Calculated properties

We ran MACE-MPA-0 (machine-learned potential) on Au2 Mg1 Mn1 N2 Ni4 [I4/mmm] (biaxially strained by -2% in the (100) plane) (remark: not the ground state) and found that its E_strained − E_unstrained is 7.980 meV atom⁻¹ and its mean in-plane stress (negative in compression) is -5.466 GPa.
We ran rVV10 on GaBr2I [C2/m] and found that its conduction-band effective mass is 0.48 m_e.
When the magnesium manganese germanide MgMnGe [P4/nmm] is calculated with r²SCAN+rVV10, the cell volume per atom is 17.4 Å^3/atom. As measured, it has a volume of 17.14 Å³/atom (diffraction).
When the hafnium molybdenum germanide HfMoGe [Pnma] (biaxially strained by +3% in the (100) plane) is calculated with PBEsol, the DOS within ~0.4 eV of E_F is 0.494 states/eV per atom, the E_strained − E_unstrained is 28.47 meV atom⁻¹ and the mean in-plane stress (negative in compression) is 8.717 GPa.
When Fr2CsAgF6 [Fm-3m] is calculated with PET-MAD-S 1.6 (machine-learned potential), the E_f is -2.32 eV per atom.
We ran SCAN0 on F1 Lu1 Se1 [P4/nmm] and found that its computed minimum vertical band gap is 2.934 eV.
When Ge1 Si1 Ti2 Zr2 [P4mm] (biaxially strained by +2% in the (001) plane) is calculated with HSE06, the lowest zone-center optical phonon frequency (negative if imaginary) is 126.6 cm⁻¹.
We ran HSE06 on Se1 Sr2 Te1 [P4/mmm] and found that its computed E_g is 2.70 eV.